formula & space group & case & functional & remark & result & experimental value \\
\hline
Ga$_4$STe$_3$ & P3m1 & biaxially strained by -2% in the (0001) plane & HSE06@PBE & - & theoretical maximum gap around the Fermi energy 1.027 eV; theoretical ε(lowest unoccupied) − ε(highest occupied) 1.027 eV & - \\
LiNbO3-type MgO$_3$Si & - & - & PBEsol+D3(BJ) & doubtful: it includes the strain energy of another functional's geometry & heat of formation -2.84 eV/atom & MgO3Si (α1): formation enthalpy = -1548.9 kJ/mol (298 K) \\
VCoB2 & I-4m2 & (100) surface, 7.4 Å film & vdW-DF-cx & doubtful: it includes the strain energy of another functional's geometry & surface energy γ 4.20 J m-2 & - \\
GeO$_4$Si & C2 & - & MACE-MPA-0 (machine-learned potential) & - & heat of formation -2.39 eV/atom & - \\
molybdenite (MoS$_2$) & P6$_3$/mmc & Ta substitutional on Mo ($\mathrm{Ta_{Mo}}$), 1 of 8 replaced & PET-OMat-S (machine-learned potential) & doubtful: it includes the strain energy of another functional's geometry & ΔE$_{sub}$ -0.45 eV & - \\
AsIn$_2$N & R3m & C substitutional on N ($\mathrm{C_{N}}$), -2% biaxial strain in the (0001) plane (indexed on the ordered cell), 1 in 7 & MACE-MPA-0 (machine-learned potential) & - & ΔE$_{sub}$ 1.34 eV & - \\
cobalt nickel silicide Co$_2$NiSi$_6$ & I4/mmm & (100)-oriented surface, film thickness 5.7 Å & DFT-PBEsol & - & E$_{vac}$ − E$_F$ 4.94 eV & - \\
Mg$_2$STe & P3m1 & neutral Te monovacancy ($\mathrm{V_{Te}}$), relative to the pure elements, supercell of 36 atoms & MACE-MPA-0 (machine-learned potential) & - & defect formation enthalpy ΔH$_f$ 3.11 eV & - \\
cubic SrF2 & Fm-3m & (110) surface, 14.3 Å film & DFT-PBE & doubtful: it includes the strain energy of another functional's geometry & surface energy γ 0.52 J m-2 & SrF2 (fluorite, Fm-3m): surface energy = 0.356 J/m² (controlled cleavage) \\
HfNbN2 & P-6m2 & - & rSCAN & - & average DOS within approximately ±0.4 eV of the Fermi level 0.342 states/eV per atom & - \\
CoB & Pnma & (001) surface, 7.8 Å film & DFT-PBE & - & E$_{vac}$ − E$_F$ 5.09 eV & - \\
MgSnBi2 & R3m & (11-20) surface, 4.8 Å film & DFT-PBE & - & mean NN distance 2.864 Å; slab thickness d between the centres of the outermost atoms 3.556 Å; minimum interatomic distance 2.849 Å & - \\
monoclinic HfO2 & P21/c & La substituting for Hf, 1 in 8 & DFT-PBE & - & total magnetization of the cell 1 μB; largest local spin magnetic moment μ$_{spin}$ 0.375 μB & - \\
Al$_3$Ga$_3$N$_5$P & P3m1 & neutral N monovacancy ($\mathrm{V_{N}}$) (site 5 of 5), 36-atom supercell & DFT-PBEsol & - & average DOS within approximately ±0.4 eV of the Fermi level 0.161 states/eV per atom & - \\
Al$_5$As$_2$PSb$_2$ & C2 & - & GW (G0W0 from PBE) & - & theoretical bandgap energy 1.75 eV & - \\
tantalum molybdenum nitride TaMoN$_2$ & P3m1 & neutral H interstitial defect ($\mathrm{H_{i}}$), 32-atom supercell & PW91 & - & average DOS within approximately ±0.4 eV of the Fermi level 0.312 states/eV per atom & - \\
titanium iridium silicide TiIrSi$_2$ & P2$_1$/m & (010)-oriented surface, film thickness 4.0 Å & DFT-PBEsol & - & surface energy γ 1.68 J m-2 & - \\
alpha-OPb & - & nanosheet, 1 monolayer & HSE06@PBE & - & theoretical direct gap E$_g$,dir 3.630 eV & bulk OPb (P4/nmm): smallest direct gap = 2.84 eV (300 K, optical absorption) \\
GaPSe$_4$ & I$\bar{4}$ & (100)-oriented surface, film thickness 6.0 Å & revPBE & - & theoretical direct gap E$_g$,dir 1.606 eV & - \\
Ga$_4$S$_2$SeTe & P3m1 & neutral Ga-on-Te antisite ($\mathrm{Ga_{Te}}$), relative to the pure elements, supercell of 32 atoms & r2SCAN+D3(BJ) & doubtful: it includes the strain energy of another functional's geometry & defect formation enthalpy ΔH$_f$ 2.39 eV & - \\
Cl$_2$Li$_5$N & R$\bar{3}$m & (11$\bar{2}$0)-oriented surface, film thickness 3.6 Å & r2SCAN+D3(BJ) & - & surface energy γ 0.56 J m-2 & - \\
rutile-type Br$_2$Ca & - & (001)-oriented surface, film thickness 4.4 Å & DFT-HSE06 & - & theoretical bandgap energy 5.86 eV & - \\
NaCu4SO3 & P3m1 & - & MACE-MPA-0 (machine-learned potential) & - & θ$_D$ from the mean sound velocity 262.6 K & - \\
NiAs-type NiS & - & (10$\bar{1}$0)-oriented surface, film thickness 11.9 Å & DFT-PBE & - & average DOS within approximately ±0.2 eV of the Fermi level 0.725 states/eV per atom & - \\